Simulation summary

## NiCuAl [P3m1, #156]
PBEsol results
volume per atom: 12.0 A^3/atom

## Sc3In2N5 [I4/mmm, #139]
PBE results
formation energy from the elements: -0.95 eV atom⁻¹

## Be2ZnF6 [C222, #21], ε_biax = +1.6% in the (001) plane
PBEsol results
calculated E_g (direct): 6.042 eV

## NbC [Fm-3m], on the lattice of VC
PBEsol results
DOS within ~0.2 eV of E_F: 0.285 states/eV per atom
avg. Fermi velocity v_F: 9.594 10⁵ m/s
G_VRH: 371.2 GPa
aggregate Young's modulus Y (VRH): 957.3 GPa
c11: 1698 GPa
c12: 288.2 GPa
measured: unstrained NbC (B1, Fm-3m): shear modulus = 188 GPa (300 K); unstrained NbC (cubic, Fm-3m): Young's modulus = 500 GPa (300 to 700 K)

## Sc3YIn2Ga3As9 [P31m, #157]
MACE-MPA-0 (machine-learned potential) results
formation energy from the elements: -0.53 eV atom⁻¹

## NbVN2 [Pmm2, #25]
PBEsol results
formation energy from the elements: -1.32 eV atom⁻¹

## cobalt metal [Fm-3m, #225], uniaxially strained by +1.5% along [111]
r²SCAN results
magnetic moment: 1.86 μ_B/atom
measured: unstrained Co (fcc, Fm-3m): saturation moment per atom = 1.8 μB

## tin monocarbide [P63mc, #186]
HSE03 results
calculated energy gap: 1.59 eV

## L12 TiPt3, cell parameters taken from TiAl3
SevenNet-0 (machine-learned potential) results
polycrystalline longitudinal sound velocity: 4.121 km/s
S-wave velocity of the polycrystalline material: 1.754 km/s
elastic Debye temperature θ_D: 235.5 K

## Mn2PtPd5 [P4/mmm, #123], ε_biax = -1.6% in the (110) plane
PBEsol results
DOS within ~0.2 eV of E_F: 1.061 states/eV per atom
spin polarization near the Fermi level: 12.17 %
maximum local spin moment: 3.779 μB
E_strained − E_unstrained: 7.755 meV/atom
average in-plane stress (σ_xx + σ_yy)/2 (tensile > 0): -5.416 GPa

## ZnSn3O4 [P4/mmm, #123]
MACE-MPA-0 (machine-learned potential) results
volume per atom: 18.3 A^3/atom

## Mo3Pt [Pm-3m, #221]
EAM (force field) results
G_VRH: 27.87 GPa
aggregate Young's modulus Y (VRH): 77.29 GPa
c11: 130.2 GPa
c12: 105.7 GPa
c44: 47.84 GPa
ν_VRH: 0.387

## rutile germanium oxide [P42/mnm, #136], ε_biax = -1% in the (001) plane
PBE results
E_strained − E_unstrained: 2.200 meV/atom
average in-plane stress (σ_xx + σ_yy)/2 (tensile > 0): -3.286 GPa

## Be3ZnSSe3 [R3m]
PBE results
total (electronic + ionic) dielectric constant: 8.5

## lanthanum ditelluride [P4/nmm, #129]
SevenNet-0 (machine-learned potential) results
remark: doubtful: it includes the strain energy of another functional's geometry
formation energy from the elements: -1.44 eV atom⁻¹

## SnMoS4 [P-6m2, #187], ε_biax = +0.75% in the (0001) plane
PBE+D3(BJ) results
unit cell dimension a: 3.392 Å
c-axis lattice parameter: 11.85 Å
density: 4.820 g/cm³
average nearest-neighbor distance ⟨d_NN⟩: 2.508 Å
shortest Mo–neighbor distance in the first coordination shell: 2.462 Å
maximum first-shell Mo–neighbour separation r_max: 2.462 Å

## TiIr2NbO8 [Cmmm, #65], at p = 4 GPa
PBE+U results
DOS within ~0.4 eV of E_F: 0.321 states/eV per atom

## tantalum(V) oxide [Pmm2, #25], ε_biax = +2% in the (001) plane
PBEsol results
maximum first-shell Ta–neighbour separation r_max: 2.528 Å
strain perpendicular to the (001) plane: -1.140 %

## Cd4HfSnO8 [P2/m, #10]
PBE results
remark: doubtful
hole effective mass (harmonic mean over directions): 1.851 m_0

## PbSnSTe [Pmm2, #25], (001)-plane biaxial strain: +3%, cell clamped out of plane
mBJ results
calculated E_g (direct): 0.498 eV

## FeCoPtNi [Pmmm, #47], ε_biax = +2.4% in the (010) plane
PW91 results
volume per atom: 12.7 A^3/atom

## CsGaS2-mC16 [C2/c], +1% uniaxial strain along [010]
HSE06@PBE results
calculated E_g (direct): 4.026 eV

## molybdenum mononitride [P63/mmc, #194]
PBEsol results
volume per atom: 9.8 A^3/atom
measured: MoN (P63mc): volume = 10.01 Å³/atom (diffraction)

## ZrW5N6 [P-31m, #162]
PBE results
density: 14.42 g/cm³
average nearest-neighbor distance ⟨d_NN⟩: 2.196 Å
unit cell dimension a: 4.999 Å
c-axis lattice parameter: 5.822 Å
average Zr-site bond length (6 nearest neighbors): 2.258 Å